First-principles data

| compound | space group | case | method | result | lab value |
|---|---|---|---|---|---|
| In5N2P2As | R3m | +0.8% biaxial strain in the (0001) plane | r2SCAN meta-GGA | strain normal to the (0001) plane -0.495 % | - |
| Ti2PdAg | Fm-3m | - | optB86b-vdW | net magnetic moment 0.3 μB per atom | - |
| SnTiHfO6 | P312, no. 149 | - | RPA@r2SCAN | energy of mixing from Ti2SnO6 and Hf2SnO6 in the P-31m structure 12.47 meV/atom | - |
| Rh3W | Pm-3m, no. 221 | - | AM05 | volume 14 Å³ per atom | Rh3W (P63/mmc): volume = 14.00 Å³/atom (diffraction) |